Simulation summary

With MACE-MPA-0 (machine-learned potential), we obtain for SnC3Si (space group R3m, #160) a volume of 11.8 Å³ per atom.

With PBEsol, we obtain for CoNiAl2 (space group P2/m, #10) ((010) plane strained biaxially by +1.5%) a longest distance from Al to its first shell of neighbours of 2.713 Å and a strain normal to the (010) plane of -1.215 %.

Calculations on MoGeSi (space group I4mm, #107) ((001) plane strained biaxially by +2%) with PBE (remark: doubtful) yield a density of states within about 0.2 eV of the Fermi level of 0.124 states/eV per atom.

Calculations on MoReS4 (space group P-6m2) (at 0.5 GPa) with PBE+D3(BJ) yield a density of states within about 0.2 eV of the Fermi level of 0.550 states/eV per atom.

Calculations on Pd6GeSi2 (space group P-6, #174) (at a pressure of 6 GPa) with PBEsol yield a lattice constant a of 6.509 Å, a lattice constant c of 3.384 Å, a density of 10.26 g/cm³, a mean distance to the nearest neighbour of 2.458 Å, a shortest distance from Ge to its first shell of neighbours of 2.424 Å and a longest distance from Ge to its first shell of neighbours of 2.698 Å.

With PBE+U, we obtain for Eu3Al2P4 (space group C2/c, #15) a lattice constant a of 13.09 Å, a lattice constant b of 10.14 Å, a lattice constant c of 6.642 Å and a β of the conventional cell of 90.70 °.

Calculations on Ca3CTe (space group Pm-3m, #221) (ε_[001] = -0.75%, uniaxial) with RPBE yield a lowest optical phonon at the zone centre (negative if imaginary) of 61.06 cm⁻¹.

Calculations on rock-salt LaSb (space group Fm-3m) (+1% biaxial strain in the (001) plane) with PBE yield an energy relative to the unstrained cell of 2.789 meV/atom and a mean in-plane stress, positive in tension of 1.288 GPa.

With r2SCAN, we obtain for W2O3Se3 (space group Cmm2, #35) (at the lattice parameters of W2O3S3) a computed band gap of 0.00 eV.

Calculations on ScSb2S4I (space group P4/mmm) with r2SCAN yield a lattice constant a of 4.644 Å, a lattice constant c of 11.74 Å, a density of 3.564 g/cm³ and a mean distance to the nearest neighbour of 2.698 Å.

With LDA, we obtain for WSSe (space group P-3m1, #164) a hole mass (harmonic mean over directions) of 0.760 m_e.

With LDA+U, we obtain for BiFeO3 (space group P4mm) (+0.8% biaxial strain in the (001) plane) a net moment of 0.00 μB per atom. Experiment gives BiFeO3 (perovskite) a saturation moment per atom of 0.01 μB (in a saturating field, 5 K, weak ferromagnetism of canted antiferromagnet, epitaxial film, SQUID magnetometry).

With r2SCAN, we obtain for K2GeF6 (space group P-3m1) (-1.5% uniaxial strain along [0001]) a computed band gap of 6.98 eV.

With HSE06@PBE, we obtain for HfPtS2Se2 (space group Pm) (+4.5% shear strain between [010] and [100]) a computed band gap of 0.82 eV.

Calculations on TlPbI2Br (space group Pmmm, #47) with PBEsol yield a lattice constant a of 4.306 Å, a lattice constant b of 5.698 Å, a lattice constant c of 8.334 Å, a density of 6.052 g/cm³, a mean distance to the nearest neighbour of 3.220 Å and a shortest distance from Pb to another atom of 2.849 Å.

With MACE-MPA-0 (machine-learned potential), we obtain for GeZr3O8 (space group Amm2) an energy of formation of -2.96 eV per atom.

Calculations on Cr2AgTe4 (space group Fd-3m, #227) ((001) plane strained biaxially by -1%) with PET-OMat-S (machine-learned potential) yield an energy relative to the unstrained cell of 1.102 meV/atom and a mean in-plane stress, positive in tension of -0.624 GPa.

Calculations on ordered AlP0.5As0.5 (space group P3m1, #156) (at a pressure of 1 GPa) with GFN1-xTB (tight binding) yield a volume of 21.2 Å³ per atom.

With r2SCAN, we obtain for W2Ti2C3Si (space group P-3m1, #164) a lattice constant a of 3.079 Å, a lattice constant c of 22.42 Å, a density of 9.516 g/cm³, a mean distance to the nearest neighbour of 2.195 Å, a shortest distance from Si to its first shell of neighbours of 2.575 Å and a longest distance from Si to its first shell of neighbours of 2.667 Å.

With rev-vdW-DF2, we obtain for MnBi2Te4 (space group R-3m) a largest spin moment on one atom of 4.164 μB. In experiments on MnBi2Te4 (R-3m), the ordered moment is 4.04 μB (for Mn, 10 K, neutron powder diffraction).

With PET-OMat-S (machine-learned potential), we obtain for Mg2ZnO3 (space group P-3m1, #164) a lowest optical phonon at the zone centre (negative if imaginary) of 130.7 cm⁻¹.

With PBEsol, we obtain for hcp Y (ε_[11-20] = -1.5%, uniaxial) (remark: without LO-TO splitting) a top optical phonon of 149 cm⁻¹.

Calculations on MgZn3O4 (space group Cm) (+1.5% biaxial strain in the (001) plane) with PW91 yield a volume of 12.5 Å³ per atom.

Calculations on MgSc2C2 (space group P-6m2, #187) with PET-OMat-S (machine-learned potential) yield an energy of formation of 0.10 eV per atom.

With r2SCAN, we obtain for fluorite TiO2 (space group Fm-3m) an energy relative to the P21/c structure of 243.1 meV/atom.

With PBE, we obtain for ordered In0.5Al0.5P0.5Sb0.5 (space group Pmm2, #25) a lowest optical phonon at the zone centre (negative if imaginary) of 65.89 cm⁻¹.

With r2SCAN, we obtain for TiPtSiGe (space group Pmn2_1, #31) (ε_[100] = +2%, uniaxial) a lattice constant a of 3.670 Å, a lattice constant b of 5.539 Å, a lattice constant c of 6.310 Å, a density of 8.897 g/cm³, a mean distance to the nearest neighbour of 2.554 Å and a shortest distance from Ge to its first shell of neighbours of 2.560 Å.

Calculations on Sr2PdZnSi6 (space group Cm, #8) (at a pressure of 5 GPa) with rVV10 yield a density of states within about 0.2 eV of the Fermi level of 0.228 states/eV per atom.

With r2SCAN, we obtain for ordered Ge0.5Si2.5N4 (space group I-4, #82) ((100)-plane biaxial strain: +4.5%, cell clamped out of plane) a mean distance to the nearest neighbour of 1.792 Å, a shortest distance from N to its first shell of neighbours of 1.771 Å and a longest distance from N to its first shell of neighbours of 1.894 Å.

Calculations on WGeSiO6 (space group P2, #3) with rev-vdW-DF2 yield a volume of 16.9 Å³ per atom.

Calculations on W3Ag (space group P2/m, #10) (ε_[010] = -2%, uniaxial) with PBEsol yield a density of states within about 0.2 eV of the Fermi level of 0.637 states/eV per atom.

With PBE+U, we obtain for Gd5Ir2Zn4 (space group Pbam, #55) a volume of 22.7 Å³ per atom.